Calculated properties

PBEsol gives InN (+1% biaxial strain in (11-20), no Poisson relaxation) a mean distance to the nearest neighbour of 2.171 Å, a shortest distance from N to its first shell of neighbours of 2.171 Å and a longest distance from N to its first shell of neighbours of 2.181 Å. PBEsol predicts that AlTaO4 [I-4m2, no. 119] has a volume of 11.5 Å³/atom. Experimentally, AlTaO4 (C2/m) has a volume of 11.73 Å³/atom (diffraction). LDA predicts that NbSnS2Se2 [P-6m2, no. 187] (at 6 GPa) has a density of states at the Fermi level of 0.430 states/eV per atom. PBEsol gives K2Na2OI2 [I4/mmm] (at 2 GPa) a change in volume of -8.784 %. PBEsol predicts that ThFe2 [Fd-3m, no. 227] (at 3 GPa) has a net magnetic moment of 0.91 μB/atom. PBEsol predicts that KCoF3 [P4/mmm, no. 123] (uniaxial strain ∥ [100]: -3%) has a volume of 12.9 Å³/atom. In experiments on unstrained KCoF3 (Pm-3m), the volume is 13.49 Å³/atom (diffraction). MACE-MPA-0 (machine-learned potential) predicts that SiO2 [Pna2_1, no. 33] (under +0.75% shear between [100] and [010]) has an energy relative to the unstrained cell of 0.067 meV/atom and a shear stress of 0.189 GPa. rev-vdW-DF2 predicts that SiTe3S [Cm, no. 8] (constrained to the GeTe3S lattice) has a mean distance to the nearest neighbour of 2.552 Å and a mean distance from the Si site to its first shell of neighbours of 2.845 Å. MEAM (force field) predicts that Fe7Co [P2/m, no. 10] (uniaxial strain ∥ [010]: -2%) has a volume of 11.6 Å³/atom. LDA gives ordered In0.4Ga0.6As [R3m, no. 160] a formation energy of -0.25 eV/atom. r2SCAN predicts that VWSi4 [C2/m, no. 12] has a lattice constant a of 8.395 Å, a lattice constant b of 3.176 Å, a lattice constant c of 6.319 Å, a density of 7.383 g/cm³, a mean distance to the nearest neighbour of 2.560 Å and a β of the conventional cell of 112.1 °. PBE0+D3(BJ)-ATM gives ordered Ba0.5Sr0.5HfO3 [Pmm2, no. 25] a calculated smallest direct gap of 6.034 eV.